Relaxed structures from a DFT study of interstitial K in GeSe2 (I-42d)

They can include metastable forms and reference structures, such as a clean host or a free molecule. Learned potentials proposed many of the starting structures, and made any amorphous part.

A periodic cell (Ge32KSe64, charge +1), relaxed in r2SCAN+rVV10:
97
Lattice="0 -11.5864 -9.6418 -11.5864 0 -9.6418 11.5864 0 -9.6418" pbc="T T T"
Se -1.548 -10.161 -25.37
Ge 2.722 -8.657 -24.117
Se -4.397 -10.128 -22.912
Se -1.504 -7.275 -22.919
Se 1.374 -10.112 -22.821
Ge -2.953 -11.559 -21.69
Ge -8.651 -11.53 -21.671
Ge -2.938 -5.853 -21.679
Ge 2.704 -5.589 -21.67
Se -1.514 -10.132 -20.466
Se 1.41 -7.174 -20.51
Se -1.495 -4.388 -20.489
Se -7.231 -10.098 -20.425
Se -4.362 -7.282 -20.433
Se 4.057 -10.362 -20.258
Ge -0.055 -5.785 -19.252
Ge -5.801 -11.555 -19.219
Ge -5.786 -5.823 -19.225
Se 1.448 -10.138 -18.183
Se 7.222 -10.127 -18.213
Se 4.357 -7.254 -18.208
Se 1.418 -4.345 -18.086
Se -1.424 -1.449 -18.083
Se -10.152 -10.12 -18.047
Se -4.357 -10.143 -17.96
Se -1.438 -7.262 -18.045
Se -7.228 -7.232 -17.959
Se -4.338 -4.4 -18.007
Ge 5.789 -8.694 -16.959
Ge 0.096 -8.667 -16.921
Ge 11.485 -8.721 -16.921
Ge -5.772 -2.908 -16.854
Ge -0.004 -2.9 -16.862
Ge 5.771 -2.886 -16.852
Ge -5.792 -8.688 -16.772
Se 4.345 -10.128 -15.755
Se 7.23 -7.258 -15.754
Se -1.3 -10.118 -15.714
Se -10.293 -7.269 -15.712
Se 1.533 -7.224 -15.72
Se 4.337 -4.367 -15.692
Se -4.34 -1.431 -15.686
Se -7.248 -4.279 -15.621
Se -1.454 -4.325 -15.649
Se 1.443 -1.476 -15.646
Se -7.248 -10.077 -15.487
Se -4.337 -7.3 -15.486
Ge -2.719 -8.721 -14.476
Ge 2.944 -8.681 -14.495
Ge 8.634 -8.704 -14.496
Ge 8.711 -2.99 -14.461
Ge -2.895 -2.856 -14.476
Ge 2.891 -2.945 -14.481
Se -3.957 -10.589 -13.634
Se -7.628 -6.788 -13.632
Se 1.5 -10.108 -13.268
Se 4.389 -7.252 -13.276
Se 7.232 -4.412 -13.274
Se 4.297 -1.47 -13.255
Se -7.234 -1.38 -13.271
Se -1.374 -7.269 -13.175
Se 1.487 -4.378 -13.236
Se -4.3 -4.327 -13.242
Se -10.263 -4.087 -13.199
Se -1.491 -1.417 -13.239
K -5.797 -8.695 -12.403
Ge -2.762 -5.675 -12.065
Ge 2.759 -0.127 -12.074
Ge 2.949 -5.824 -12.048
Ge 8.881 -0.201 -12.029
Se -1.416 -10.206 -10.86
Se -7.24 -4.278 -10.906
Se -1.28 -4.273 -10.889
Se 1.273 -1.526 -10.898
Se 7.233 -1.514 -10.917
Se 1.51 -7.251 -10.824
Se 4.369 -4.385 -10.812
Se -10.098 -1.41 -10.847
Se -4.375 -1.406 -10.809
Se -4.067 -7.024 -10.612
Ge -5.816 -5.703 -9.658
Ge 5.81 -0.091 -9.665
Ge -0.065 -0.009 -9.652
Ge 0.064 -5.789 -9.648
Ge -11.535 -0.012 -9.608
Se -1.451 -7.245 -8.538
Se -4.383 -4.288 -8.444
Se 1.47 -4.341 -8.41
Se 4.381 -1.505 -8.445
Se -7.249 -1.388 -8.356
Se -1.473 -1.448 -8.405
Ge -0.002 -2.897 -7.239
Se -1.45 -4.386 -6.094
Se 1.444 -1.407 -6.091
Se -4.34 -1.513 -5.979
Ge 2.875 -2.801 -4.818
Se -1.325 -1.701 -3.561

A periodic cell (Ge16KSe32, charge +1), relaxed in r2SCAN+rVV10 with forces of up to 0.13 eV/Å left:
49
Lattice="-11.5864 0 0 0 -11.5864 0 -5.7932 -5.7932 9.6418" pbc="T T T"
Ge -6.039 -5.602 0.077
Ge -11.475 -0.157 0.06
Ge -5.894 -0.146 0.074
Se -10.207 -10.053 1.148
Se -7.318 -7.287 1.163
Se -10.186 -4.201 1.214
Se -4.465 -4.37 1.308
Se -7.34 -1.595 1.263
Se -1.461 -1.409 1.282
Se -1.432 -6.922 1.406
Se -4.527 -10.441 1.524
Ge -5.896 -8.699 2.437
Ge -11.645 -8.616 2.38
Ge -11.649 -2.878 2.516
Ge -5.871 -2.919 2.557
Se -7.377 -10.165 3.535
Se -13.11 -10.072 3.531
Se -10.169 -7.173 3.52
Se -4.423 -7.22 3.567
Se -4.438 -13.064 3.74
Se -10.209 -13.041 3.748
Se -13.093 -4.318 3.695
Se -7.302 -4.356 3.789
Ge -8.81 -8.693 4.686
Ge -2.964 -8.652 4.785
Ge -14.522 -14.467 4.903
Ge -8.771 -14.489 4.941
Se -10.276 -10.044 5.917
Se -7.335 -7.367 5.927
Se -4.408 -10.101 5.969
Se -13.078 -7.243 5.983
Se -13.121 -12.963 6.057
Se -4.331 -4.355 6.098
Se -7.386 -13.018 6.21
Se -10.164 -4.365 6.216
Ge -14.589 -11.524 7.237
Ge -8.817 -11.38 7.187
Ge -8.734 -5.988 7.209
Ge -14.478 -5.828 7.274
Se -6.853 -16.345 8.041
Se -10.62 -12.622 8.121
Se -16.066 -12.944 8.444
Se -13.015 -16 8.505
Se -13.321 -9.993 8.535
Se -7.355 -10.008 8.457
Se -10.145 -7.342 8.544
Se -15.741 -7.36 8.574
K -8.776 -14.545 9.218
Ge -5.833 -11.418 9.63

A periodic cell (Ge32KSe64, charge +1), relaxed in r2SCAN+rVV10:
97
Lattice="0 -11.5864 -9.6418 -11.5864 0 -9.6418 11.5864 0 -9.6418" pbc="T T T"
Ge -0.012 -8.671 -26.459
Se -1.439 -10.123 -25.225
Ge -2.895 -8.691 -24.036
Se 1.529 -10.145 -22.881
Se -4.27 -10.157 -22.747
Se -1.521 -7.224 -22.746
Se -0.965 -10.543 -20.895
Se -4.818 -6.831 -20.883
Se -7.239 -10.17 -20.489
Se 4.409 -10.14 -20.504
Se 1.461 -7.198 -20.494
Se -1.487 -4.28 -20.417
K -2.892 -8.687 -19.75
Ge 5.847 -11.555 -19.262
Ge 5.826 -5.84 -19.278
Ge 0.094 -5.683 -19.309
Se -10.157 -10.092 -18.05
Se 1.52 -10.132 -18.137
Se -7.299 -7.236 -18.127
Se -4.409 -4.315 -18.091
Se 1.507 -4.206 -18.14
Se -1.452 -1.384 -18.067
Se 7.275 -10.126 -18.021
Se 4.381 -7.262 -18.047
Se -4.515 -10.38 -17.855
Se -1.266 -6.994 -17.866
Ge 0.074 -8.718 -16.897
Ge -5.851 -8.65 -16.89
Ge 5.803 -2.938 -16.886
Ge 0.003 -2.846 -16.9
Ge 5.812 -8.699 -16.822
Se -1.462 -10.128 -15.781
Se -4.316 -7.238 -15.777
Se -1.452 -4.358 -15.788
Se -7.279 -10.087 -15.697
Se 1.49 -7.275 -15.696
Se 4.359 -4.358 -15.66
Se -7.241 -4.317 -15.671
Se -4.317 -1.457 -15.651
Se 1.447 -1.434 -15.664
Se 4.387 -10.145 -15.605
Se 7.234 -7.252 -15.575
Se -10.177 -7.223 -15.598
Ge -8.678 -8.659 -14.454
Ge -2.885 -8.682 -14.533
Ge 2.898 -8.703 -14.459
Ge -2.914 -2.996 -14.53
Ge -8.681 -2.885 -14.452
Ge 2.907 -2.891 -14.494
Se -4.322 -10.121 -13.325
Se 1.435 -10.141 -13.281
Se -7.212 -7.219 -13.282
Se -1.447 -7.241 -13.33
Se -4.351 -4.427 -13.314
Se 1.417 -4.336 -13.346
Se 7.249 -4.185 -13.325
Se -1.445 -1.604 -13.338
Se -7.251 -1.43 -13.251
Se 4.398 -1.449 -13.346
Se 4.278 -7.218 -13.244
Se -10.109 -4.335 -13.242
Ge 2.871 -11.576 -12.072
Ge -2.88 -11.535 -12.073
Ge -8.649 -5.787 -12.07
Ge -2.894 -5.832 -12.08
Ge 2.807 -5.762 -12.065
Ge 8.644 -5.61 -12.09
Ge -2.84 -0.184 -12.099
Ge 3 -0.024 -12.07
Se -4.32 -7.273 -10.855
Se 1.393 -7.234 -10.861
Se -1.47 -4.386 -10.854
Se 7.274 -1.396 -10.859
Se -1.455 -10.092 -10.847
Se -7.203 -4.386 -10.835
Se 4.086 -4.214 -10.793
Se 1.722 -1.57 -10.796
Se -4.3 -1.504 -10.78
Se -10.158 -1.391 -10.832
Ge -5.876 -0.101 -9.662
Ge -0.012 -11.525 -9.63
Ge -0.039 -5.813 -9.619
Ge 5.586 -5.592 -9.615
Ge 0.22 -0.19 -9.622
Se -7.285 -1.583 -8.492
Se -1.468 -7.238 -8.375
Se -4.334 -4.396 -8.419
Se 1.421 -4.369 -8.426
Se -1.368 -1.463 -8.446
Se 4.382 -1.404 -8.423
Ge 0.019 -2.933 -7.19
Ge 5.787 -2.847 -7.197
Se -4.329 -1.428 -6.126
Se -1.458 -4.332 -6.002
Se 1.457 -1.457 -6.024
Ge -2.865 -2.797 -4.878
Se -1.431 -1.36 -3.667

A periodic cell (Ge16KSe32, charge -1), relaxed in r2SCAN+rVV10 with forces of up to 0.11 eV/Å left:
49
Lattice="-11.5864 0 0 0 -11.5864 0 -5.7932 -5.7932 9.6418" pbc="T T T"
Ge -5.893 -11.496 0.314
K -2.837 -2.977 0.348
Ge -11.382 -5.904 0.41
Se -9.7 -3.941 1.041
Se -7.535 -1.801 1.018
Se -10.031 -9.935 1.141
Se -4.101 -9.907 1.135
Se -1.644 -7.571 1.132
Se -7.256 -7.513 1.161
Se -0.989 -1.04 1.511
Se -4.729 -4.815 1.583
Ge -11.676 -8.754 2.419
Ge -5.634 -8.713 2.444
Ge -6.082 -3.009 2.414
Ge -11.178 -2.767 2.402
Se -4.366 -13.132 3.283
Se -12.865 -4.262 3.264
Se -7.14 -10.188 3.593
Se -10.133 -7.315 3.583
Se -12.924 -10.205 3.82
Se -4.372 -7.279 3.829
Se -10.01 -12.948 3.882
Se -7.265 -4.424 3.87
Ge -2.83 -2.917 4.548
Ge -8.631 -8.739 4.767
Ge -14.404 -8.719 4.884
Ge -8.665 -14.506 5.002
Se -13.051 -13.058 5.802
Se -4.22 -4.363 5.787
Se -7.264 -7.27 6.027
Se -12.952 -7.214 6
Se -9.995 -10.147 6.114
Se -4.273 -10.116 6.107
Se -10.182 -4.324 6.132
Se -7.143 -13.136 6.153
Ge -14.357 -5.697 7.14
Ge -14.511 -11.743 7.19
Ge -8.764 -5.858 7.238
Ge -8.505 -11.579 7.289
Se -15.927 -7.129 8.232
Se -6.756 -10.369 8.292
Se -12.917 -10.33 8.277
Se -10.457 -7.071 8.326
Se -7.268 -15.981 8.381
Se -9.98 -13.055 8.438
Se -13.118 -15.871 8.522
Se -15.745 -13.131 8.579
Ge -17.173 -17.204 9.534
Ge -11.675 -11.834 9.578

A periodic cell (Ge32KSe64, charge -1), relaxed in r2SCAN+rVV10:
97
Lattice="0 -11.5864 -9.6418 -11.5864 0 -9.6418 11.5864 0 -9.6418" pbc="T T T"
Se -1.456 -10.06 -25.347
Ge 2.943 -8.709 -24.051
Se -4.358 -10.241 -23.027
Se 1.452 -10.111 -22.852
Se -1.485 -7.325 -22.824
Ge 2.824 -11.572 -21.587
Ge 8.683 -11.515 -21.6
Ge 2.849 -5.875 -21.567
Ge -2.834 -5.835 -21.58
Se -1.54 -10.264 -20.577
Se -1.069 -4.696 -20.571
Se -7.164 -10.148 -20.527
Se -4.41 -7.313 -20.549
Se 4.135 -10.067 -20.298
Se 1.569 -7.304 -20.274
Ge -5.973 -6.035 -19.314
Ge 5.65 -11.481 -19.18
K -2.732 -2.91 -18.883
Ge 0.126 -5.952 -18.704
Se 1.844 -3.856 -18.312
Se -9.991 -9.835 -18.156
Se -1.793 -7.766 -18.245
Se -4.264 -10.113 -18.138
Se -7.34 -7.5 -18.082
Se 4.365 -7.166 -18.076
Se 1.267 -10.267 -17.989
Se 7.182 -10.121 -18.011
Se -4.676 -4.806 -17.765
Se -0.961 -0.948 -17.65
Ge -5.774 -8.812 -16.851
Ge -0.287 -8.832 -16.883
Ge 0.418 -2.785 -16.888
Ge 5.775 -8.599 -16.837
Ge 5.76 -2.868 -16.82
Se -1.284 -4.311 -16.015
Se 1.257 -7.249 -15.876
Se -4.29 -1.596 -15.876
Se 4.269 -10.042 -15.72
Se -7.245 -10.215 -15.615
Se -4.44 -7.334 -15.562
Se -10.117 -7.229 -15.554
Se 7.226 -7.205 -15.601
Se -7.373 -4.365 -15.588
Se 4.44 -4.312 -15.492
Se -1.465 -10.26 -15.395
Se 1.556 -1.362 -15.392
Ge -2.767 -3.002 -14.668
Ge 2.739 -8.603 -14.605
Ge -2.936 -8.727 -14.392
Ge 8.672 -8.686 -14.445
Ge -8.796 -2.917 -14.38
Ge 2.989 -2.86 -14.319
Ge 8.616 -2.888 -14.347
Se 4.214 -7.222 -13.353
Se -4.262 -4.365 -13.426
Se -1.444 -1.493 -13.423
Se 1.431 -10.099 -13.322
Se -1.466 -7.226 -13.286
Se -7.269 -1.432 -13.344
Se -7.25 -7.206 -13.247
Se 1.437 -4.296 -13.247
Se -4.373 -10.078 -13.096
Se 7.256 -4.366 -13.094
Se -10.172 -4.32 -13.074
Se 4.36 -1.454 -13.003
Ge 2.959 -11.487 -12.153
Ge -2.942 -0.127 -12.168
Ge -2.887 -5.774 -12.091
Ge 2.807 -5.806 -12.086
Se -7.167 -4.354 -10.951
Se 1.37 -7.212 -10.855
Se -1.475 -4.31 -10.875
Se -4.401 -1.51 -10.926
Se -10.089 -1.3 -10.916
Se 6.986 -1.264 -10.939
Se -1.465 -10.065 -10.76
Se -4.317 -7.173 -10.822
Se 4.276 -4.451 -10.795
Se 1.354 -1.475 -10.84
Ge 0.213 -11.357 -9.666
Ge -5.766 -5.718 -9.628
Ge -0.05 -5.747 -9.639
Ge -0.126 -0.075 -9.63
Ge -5.767 -0.044 -9.605
Se -7.289 -1.543 -8.5
Se -1.453 -7.176 -8.379
Se -4.348 -4.3 -8.369
Se 1.366 -4.322 -8.386
Se -1.565 -1.523 -8.42
Se 4.273 -1.498 -8.434
Ge 0.041 -8.602 -7.205
Ge 5.646 -2.993 -7.209
Ge -0.1 -2.902 -7.169
Se 1.357 -1.474 -5.966
Se -1.511 -4.328 -5.9
Se -4.38 -1.425 -5.944
Se -1.518 -1.498 -3.422

A periodic cell (Ge32KSe64, charge -1), relaxed in r2SCAN+rVV10:
97
Lattice="0 -11.5864 -9.6418 -11.5864 0 -9.6418 11.5864 0 -9.6418" pbc="T T T"
Ge 0.037 -8.713 -26.492
Se -1.393 -10.139 -25.255
Ge -2.816 -8.675 -24.051
Ge 2.877 -8.76 -24.033
Se -4.323 -10.112 -22.93
Se 1.452 -10.187 -22.776
Se -1.464 -7.222 -22.775
Ge -2.927 -11.576 -21.702
Ge 2.92 -5.785 -21.655
Se 4.485 -10.357 -20.594
Se -7.309 -10.105 -20.633
Se 1.213 -7.092 -20.644
Se -4.373 -7.222 -20.465
Se -1.523 -10.187 -20.388
Se -1.558 -4.295 -20.449
Ge -5.933 -11.582 -19.384
Ge -5.836 -5.834 -19.223
Ge -0.173 -5.772 -19.194
K 2.724 -8.785 -18.639
Se -4.491 -10.174 -18.15
Se 7.316 -10.101 -18.169
Se 1.407 -4.288 -18.209
Se -10.101 -10.135 -18.076
Se -7.314 -7.289 -18.078
Se -1.375 -1.391 -18.066
Se -1.442 -7.337 -18.03
Se -4.373 -4.42 -18
Se 4.771 -6.822 -17.899
Se 0.88 -10.643 -17.438
Ge -5.894 -8.749 -16.863
Ge 5.997 -8.612 -16.884
Ge 0.051 -2.867 -16.886
Ge -5.789 -2.951 -16.808
Ge -0.21 -8.656 -16.262
Se 1.924 -6.93 -15.97
Se -2.095 -10.405 -15.838
Se 4.437 -9.981 -15.77
Se 4.266 -4.397 -15.799
Se -1.404 -4.319 -15.71
Se -4.332 -1.478 -15.659
Se -7.309 -10.214 -15.635
Se -10.137 -7.288 -15.582
Se -4.544 -7.328 -15.565
Se 7.414 -7.205 -15.648
Se -7.206 -4.398 -15.594
Se 1.474 -1.47 -15.621
Ge 2.994 -8.439 -14.605
Ge -3.117 -8.896 -14.471
Ge -8.711 -2.953 -14.472
Ge 2.916 -2.971 -14.479
Ge -2.84 -2.892 -14.484
Se 1.453 -9.996 -13.574
Se -1.439 -7.419 -13.539
Se -7.31 -1.376 -13.385
Se -4.236 -4.401 -13.317
Se 7.184 -4.328 -13.299
Se 4.338 -1.517 -13.256
Se -7.27 -7.313 -13.168
Se -10.111 -4.356 -13.206
Se 1.486 -4.364 -13.211
Se -1.45 -1.429 -13.241
Se 4.451 -7.272 -13.134
Se -4.458 -10.107 -12.936
Ge 2.814 -11.459 -12.269
Ge -2.744 -5.918 -12.253
Ge 2.944 -5.819 -12.043
Ge 8.616 -5.739 -12.026
Ge 2.859 -0.153 -12.017
Ge 8.684 -0.024 -11.994
Se -4.247 -7.22 -10.963
Se -1.388 -4.472 -10.962
Se -10.14 -1.347 -10.998
Se -1.422 -10.133 -10.863
Se 1.473 -7.294 -10.9
Se -7.183 -4.32 -10.884
Se -4.425 -1.417 -10.927
Se 4.315 -4.37 -10.759
Se 1.387 -1.517 -10.78
Se 7.357 -1.532 -10.721
Ge -5.496 -5.61 -9.782
Ge 0.047 -11.549 -9.679
Ge 0.036 -5.875 -9.677
Ge -0.166 -0.139 -9.555
Ge 5.881 -0.106 -9.567
Se -1.575 -1.804 -8.624
Se -4.206 -4.092 -8.529
Se -7.279 -1.475 -8.481
Se -1.408 -7.286 -8.432
Se 1.429 -4.461 -8.387
Se 4.375 -1.447 -8.34
Ge -0.062 -3.002 -7.25
Ge -5.788 -2.855 -7.212
Se 1.44 -1.563 -6.081
Se -4.305 -1.359 -6.061
Se -1.478 -4.368 -5.932
Ge -2.938 -2.856 -4.821
Se -1.483 -1.479 -3.563

A periodic cell (Ge16KSe32, charge -1), relaxed in r2SCAN+rVV10 with forces of up to 0.11 eV/Å left:
49
Lattice="-11.5864 0 0 0 -11.5864 0 -5.7932 -5.7932 9.6418" pbc="T T T"
Ge -11.599 -5.889 0.181
Se -4.599 -4.053 0.812
Se -10.147 -10.287 1.141
Se -1.355 -1.433 1.055
Se -4.359 -10.11 1.215
Se -1.431 -7.527 1.18
Se -7.309 -1.268 1.226
Se -7.196 -7.243 1.253
Se -10.127 -4.407 1.329
Ge -11.397 -2.663 2.349
Ge -5.92 -2.807 2.357
Ge -11.646 -8.973 2.501
Ge -5.854 -8.797 2.487
K -3.212 -5.739 2.872
Se -4.256 -13.029 3.382
Se -7.497 -10.225 3.457
Se -9.941 -12.913 3.626
Se -10.211 -7.401 3.557
Se -7.217 -4.265 3.645
Se -13.085 -10.252 3.787
Se -12.668 -3.985 3.814
Se -4.739 -7.754 4.221
Ge -14.468 -14.339 4.807
Ge -8.708 -8.719 4.826
Ge -8.656 -14.423 4.998
Ge -14.443 -8.923 5.445
Se -12.818 -6.832 5.733
Se -10.248 -4.427 5.918
Se -4.279 -4.305 5.911
Se -7.064 -12.848 6.023
Se -7.315 -7.213 6.02
Se -4.792 -10.701 6.056
Se -10.083 -10.125 6.148
Se -13.162 -12.991 6.183
Ge -14.305 -5.707 7.099
Ge -8.798 -5.783 7.177
Ge -8.589 -11.562 7.3
Ge -14.793 -11.715 7.354
Se -15.845 -7.221 8.17
Se -7.247 -15.955 8.286
Se -10.129 -13.015 8.408
Se -13.225 -10.177 8.36
Se -13.091 -15.816 8.509
Se -10.18 -7.195 8.475
Se -7.296 -10.194 8.74
Se -15.886 -13.19 8.823
Ge -5.737 -5.816 9.424
Ge -11.709 -11.587 9.51
Ge -11.611 -17.299 9.609

A periodic cell (Ge16KSe32, atomic moments summing to 0.6 μB), relaxed in r2SCAN+rVV10 with forces of up to 0.10 eV/Å left:
49
Lattice="-11.5864 0 0 0 -11.5864 0 -5.7932 -5.7932 9.6418" pbc="T T T"
Ge -0.243 -11.438 0.025
Ge -0.184 -6.071 0.007
Se -4.31 -10.031 1.102
Se -7.165 -7.192 1.116
Se -1.547 -1.54 1.077
Se -4.257 -4.343 1.249
Se -10.295 -10.205 1.303
Se -1.622 -7.382 1.365
Se -10.342 -4.7 1.355
Se -7.1 -1.214 1.358
Ge -11.682 -2.961 2.32
Ge -5.791 -8.681 2.368
Ge -5.721 -2.877 2.385
Ge -11.691 -8.738 2.55
Se -10.2 -13.072 3.429
Se -7.294 -4.308 3.441
Se -7.261 -10.125 3.498
Se -4.313 -12.996 3.574
Se -13.089 -4.373 3.56
Se -10.192 -7.29 3.661
Se -4.392 -7.309 3.697
Se -13.07 -10.192 3.811
Ge -8.749 -2.89 4.682
Ge -8.629 -8.682 4.764
Ge -2.899 -2.88 4.76
Ge -3.022 -8.791 4.95
Se -7.273 -13.038 5.827
Se -10.167 -4.34 5.901
Se -4.407 -4.318 5.869
Se -13.11 -13.116 6.046
Se -10.045 -10.126 5.966
Se -7.256 -7.17 5.957
Se -13.172 -7.283 6.146
Se -4.38 -10.218 6.221
Ge -8.659 -11.651 7.165
Ge -8.745 -5.767 7.155
Ge -14.585 -5.671 7.172
Ge -14.535 -11.812 7.489
Se -12.324 -10.459 7.901
Se -16.341 -6.932 8.169
Se -10.237 -7.209 8.327
Se -13.128 -15.871 8.44
Se -7.454 -15.81 8.419
Se -16.305 -13.361 8.377
Se -9.874 -13.175 8.501
Se -7.245 -10.259 8.451
K -14.392 -8.87 9.146
Ge -11.555 -17.271 9.557
Ge -11.347 -11.674 9.605

A periodic cell (Ge32KSe64, atomic moments summing to 0.6 μB), relaxed in r2SCAN+rVV10:
97
Lattice="0 -11.5864 -9.6418 -11.5864 0 -9.6418 11.5864 0 -9.6418" pbc="T T T"
Ge -0.021 -8.71 -26.424
Se -1.417 -10.139 -25.143
Ge -2.931 -8.741 -23.963
Se 1.609 -10.117 -22.902
Se -1.518 -7.217 -22.76
Se -4.257 -10.176 -22.665
Se -0.67 -10.477 -20.999
Se -4.746 -6.887 -20.783
Se 4.459 -10.12 -20.504
Se 1.461 -7.241 -20.502
Se -7.324 -10.247 -20.421
Se -1.463 -4.3 -20.39
K -2.749 -8.806 -19.848
Ge 5.791 -5.854 -19.256
Ge 0.115 -5.718 -19.293
Ge 11.551 -11.575 -19.249
Ge 5.857 -11.548 -19.231
Se -7.246 -7.279 -18.14
Se 1.503 -4.225 -18.105
Se -4.49 -10.472 -18.005
Se 1.596 -10.171 -17.986
Se -10.182 -10.137 -18.035
Se 7.281 -10.128 -17.978
Se 4.36 -7.301 -18.039
Se -4.389 -4.31 -18.039
Se -1.459 -1.425 -18.019
Se -1.247 -7.047 -17.869
Ge -5.776 -8.738 -16.977
Ge 0.112 -8.731 -16.85
Ge 5.821 -8.688 -16.782
Ge 5.743 -2.975 -16.843
Ge -0.013 -2.891 -16.841
Ge -5.778 -2.838 -16.786
Se -1.444 -10.146 -15.757
Se -4.295 -7.309 -15.805
Se -7.211 -10.12 -15.735
Se -1.491 -4.365 -15.724
Se -7.266 -4.317 -15.683
Se -10.138 -7.255 -15.624
Se 1.483 -7.276 -15.607
Se 7.271 -7.261 -15.567
Se 4.33 -4.386 -15.568
Se 1.404 -1.47 -15.583
Se 4.409 -10.131 -15.543
Se -4.333 -1.466 -15.537
Ge -8.589 -8.663 -14.498
Ge -2.882 -8.723 -14.51
Ge 2.9 -8.715 -14.387
Ge -2.894 -2.975 -14.4
Ge 2.879 -2.912 -14.413
Se -4.335 -10.147 -13.301
Se -1.463 -7.292 -13.268
Se -7.173 -7.202 -13.287
Se -4.362 -4.489 -13.306
Se 7.257 -4.198 -13.266
Se -7.327 -1.482 -13.257
Se 4.401 -1.465 -13.314
Se 1.407 -10.148 -13.243
Se -10.138 -4.383 -13.234
Se 1.406 -4.335 -13.217
Se -1.496 -1.58 -13.165
Se 4.286 -7.267 -13.136
Ge -2.888 -11.56 -12.052
Ge -8.645 -5.808 -12.059
Ge 8.662 -5.634 -12.053
Ge -2.928 -5.877 -12.04
Ge 2.817 -5.786 -11.99
Ge 3.031 -0.016 -12.037
Ge -2.879 -0.217 -11.743
Se -4.679 -1.761 -10.913
Se -1.464 -10.12 -10.824
Se -4.354 -7.314 -10.81
Se 1.389 -7.266 -10.812
Se -7.208 -4.379 -10.83
Se -1.504 -4.412 -10.835
Se -10.216 -1.456 -10.832
Se 7.263 -1.41 -10.831
Se 4.113 -4.227 -10.744
Se 1.801 -1.557 -10.725
Ge -5.96 -0.261 -9.674
Ge -0.071 -5.844 -9.606
Ge 5.629 -5.601 -9.581
Ge 0.286 -0.105 -9.638
Se -1.38 -1.418 -8.562
Se -4.38 -4.441 -8.353
Se 1.369 -4.358 -8.444
Se 4.405 -1.419 -8.403
Se -1.479 -7.273 -8.342
Se -7.386 -1.577 -8.327
Ge -0.057 -2.902 -7.254
Se -4.363 -1.457 -6.116
Se -1.497 -4.31 -6.028
Se 1.398 -1.479 -6.048
Ge -2.893 -2.803 -4.856
Ge 2.835 -2.918 -4.832
Se -1.438 -1.39 -3.638
Ge 2.817 -0.036 -2.406

A periodic cell (Ge16KSe32, atomic moments summing to 0.6 μB), relaxed in r2SCAN+rVV10 with forces of up to 0.13 eV/Å left:
49
Lattice="-11.5864 0 0 0 -11.5864 0 -5.7932 -5.7932 9.6418" pbc="T T T"
Ge -5.808 -5.736 0.181
Se -1.384 -7.186 0.993
Se -10.118 -4.296 1.008
Se -10.126 -10.042 1.082
Se -4.383 -10.119 1.213
Se -1.387 -1.385 1.201
Se -7.301 -7.172 1.31
Se -7.192 -1.411 1.302
Se -4.304 -4.373 1.356
Ge -11.562 -8.608 2.273
Ge -11.578 -2.935 2.316
Ge -5.847 -8.673 2.404
Ge -5.704 -2.84 2.479
Se -3.968 -13.133 3.432
Se -13.061 -10.033 3.446
Se -7.548 -9.999 3.403
Se -10.08 -13.103 3.51
Se -10.271 -7.161 3.607
Se -4.412 -7.213 3.622
Se -12.879 -4.373 3.607
Se -7.146 -4.314 3.672
Ge -14.301 -8.476 4.707
Ge -8.841 -3.061 4.771
Ge -8.842 -8.613 4.868
Ge -14.279 -14.512 4.999
K -5.787 -11.597 5.252
Se -12.741 -12.685 5.902
Se -10.312 -10.257 5.917
Se -12.933 -6.98 5.913
Se -10.242 -4.554 5.948
Se -7.258 -7.2 5.982
Se -4.422 -4.426 5.973
Se -3.906 -9.673 6.341
Se -7.664 -13.454 6.425
Ge -14.524 -5.758 7.204
Ge -8.704 -5.822 7.248
Ge -8.928 -11.604 7.28
Ge -14.163 -11.436 7.252
Se -15.831 -12.901 8.165
Se -7.253 -10.15 8.185
Se -13.045 -15.931 8.437
Se -7.313 -15.957 8.494
Se -10.139 -7.264 8.479
Se -15.89 -7.227 8.476
Se -10.213 -13.012 8.647
Se -12.926 -10.004 8.649
Ge -5.742 -11.534 9.44
Ge -17.347 -5.767 9.6
Ge -11.595 -5.789 9.636

A periodic cell (Ge16KSe32, atomic moments summing to 0.6 μB), relaxed in r2SCAN+rVV10 with forces of up to 0.10 eV/Å left:
49
Lattice="-11.5864 0 0 0 -11.5864 0 -5.7932 -5.7932 9.6418" pbc="T T T"
Ge -5.697 -5.826 0.024
Ge -11.561 -5.834 0.064
Ge -11.63 -11.597 0.167
Se -4.279 -10.14 1.042
Se -7.153 -1.43 1.044
Se -4.291 -4.276 1.133
Se -10.101 -10.259 1.338
Se -7.123 -7.228 1.262
Se -10.148 -4.354 1.27
Se -1.516 -1.44 1.327
Se -1.362 -7.255 1.379
Ge -5.743 -2.851 2.321
Ge -5.734 -8.792 2.371
Ge -11.615 -2.897 2.441
Ge -11.443 -8.713 2.501
Se -9.638 -7.463 3.386
Se -7.244 -4.268 3.492
Se -13.286 -4.231 3.48
Se -10.171 -13.024 3.641
Se -4.247 -7.375 3.585
Se -4.44 -12.99 3.653
Se -12.881 -10.154 3.746
Se -6.996 -10.249 3.676
Ge -8.505 -14.31 4.75
Ge -3.012 -14.431 4.908
Ge -2.998 -8.907 4.851
Ge -8.425 -8.807 5.048
K -11.504 -5.986 5.174
Se -6.942 -6.907 5.924
Se -13.025 -13.05 6.05
Se -7.111 -12.86 5.979
Se -4.41 -10.41 6.007
Se -10.189 -10.304 6.015
Se -4.473 -4.471 5.955
Se -9.751 -3.947 6.321
Se -13.423 -7.706 6.515
Ge -14.458 -11.659 7.321
Ge -8.689 -11.607 7.252
Ge -14.688 -5.837 7.318
Ge -8.389 -5.675 7.259
Se -13.018 -15.986 8.242
Se -10.025 -7.16 8.197
Se -15.896 -13.097 8.549
Se -10.036 -13.074 8.537
Se -7.213 -10.194 8.487
Se -13.052 -10.221 8.562
Se -16.003 -7.262 8.644
Se -7.145 -15.83 8.658
Ge -11.506 -5.787 9.486
